- Ag3SiP7 (P21/m): DFT (r2SCAN) volume 18.7 Å^3/atom
- KBiZr2O6 (P4/mmm): DFT (PBE) volume 14.4 Å^3/atom
- Pd3Nb2Se8 (Pbam): MACE-MPA-0+D3(BJ) (machine-learned potential) volume 22.0 Å^3/atom
- ordered YSc0.5Al0.5N2 (R3m), R3m order with 30% unlike pairs: DFT (PBEsol) volume 12.0 Å^3/atom
- Ta2PbSiGe4 (P-42m), -2% biaxial strain in the (001) plane: DFT (PBE) volume 26.4 Å^3/atom
- ordered In0.5Ga0.5Se (I222), +2% biaxial strain in the (001) plane: DFT (PBE) volume 27.4 Å^3/atom
- AgCl (P63mc): revPBE volume 29.5 Å^3/atom; vs expt.: AgCl (Fm-3m): volume 21.33 Å³/atom (diffraction)
- Hg2ZnTe3 (Imm2), -2.25% uniaxial strain along [100]: DFT (PBE) volume 33.9 Å^3/atom
- Ti4VCN4 (Immm), -0.5% biaxial strain in the (001) plane: DFT (r2SCAN) volume 9.4 Å^3/atom
- Hf4CNS2 (P312): MACE-MPA-0 (machine-learned potential) volume 14.7 Å^3/atom
- Mn3Fe4Co (C2/m): DFT (PBEsol) volume 10.8 Å^3/atom
- rutile GeO2: rigid-ion Morse (force field) volume 9.4 Å^3/atom; vs expt.: volume 9.22 Å³/atom (diffraction)
- FeCo2Ni (P4/mmm), -0.5% biaxial strain in the (100) plane: PET-OMat-S (machine-learned potential) volume 11.0 Å^3/atom
- cubic diamond (C), +4.5% uniaxial strain along [001]: Tersoff (force field) volume 5.9 Å^3/atom; vs expt.: unstrained C (Fd-3m): volume 5.67 Å³/atom (303 K, diffraction)
- SnCd2S3 (I4/mmm): DFT (LDA) volume 20.4 Å^3/atom
- B3NPAs (Cm), at 2.5 GPa: GFN1-xTB (tight binding) volume 10.2 Å^3/atom
- W3Ge2Si4 (Fmm2), +1.6% biaxial strain in the (010) plane: PET-MAD-S 1.6 (machine-learned potential) volume 14.3 Å^3/atom
- Ti2SnO6 (C2), +2% biaxial strain in the (001) plane: DFT (r2SCAN) volume 18.4 Å^3/atom
- NiCO3 (R-3c): DFT (PBE) (remark: not the ground state) volume 9.2 Å^3/atom; vs expt.: volume 8.98 Å³/atom (diffraction)
- ordered SnS1.5Se0.5 (Cm), -1.2% biaxial strain in the (100) plane: PBE+D3(BJ) volume 23.0 Å^3/atom
- TiNb7N8 (P2/m): PET-OMat-S (machine-learned potential) volume 10.9 Å^3/atom
- 2H-SnS2 (P-3m1), +0.8% biaxial strain in the (0001) plane: PBE+D3(BJ) volume 22.8 Å^3/atom
- VNiSi (F-43m): DFT (r2SCAN) volume 13.5 Å^3/atom
- CSi3 (P3m1): PET-MAD-S 1.6 (machine-learned potential) volume 14.6 Å^3/atom
- ordered Mg0.75Zn0.25O (C2/m), +1.5% biaxial strain in the (001) plane: rigid-ion Morse (force field) volume 9.6 Å^3/atom
- LiZnAlF6 (P-31c): SevenNet-0 (machine-learned potential) volume 10.5 Å^3/atom
- NbC (P63mc), at 10 GPa: DFT (PBEsol) volume 11.9 Å^3/atom; vs expt.: NbC (Fm-3m) at ambient pressure: volume 11.16 Å³/atom (diffraction)
- Cd2LiGe (F-43m): DFT (r2SCAN) (remark: doubtful) volume 19.5 Å^3/atom
- cubic CsPbF3 (Pm-3m): WC volume 22.7 Å^3/atom; vs expt.: volume 21.77 Å³/atom (diffraction)
- ordered Ge0.5Si2Sn0.5C2 (P3m1), at 4 GPa: rev-vdW-DF2 volume 12.9 Å^3/atom
- KAsO3 (Fd-3m), at 12 GPa: PET-OMat-S (machine-learned potential) volume 11.7 Å^3/atom; vs expt.: KAsO3 (P21/c) at ambient pressure: volume 17.39 Å³/atom (300 K, diffraction)
- gamma-Au5Zn8: DFT (PBE) volume 16.1 Å^3/atom; vs expt.: volume 15.32 Å³/atom (diffraction)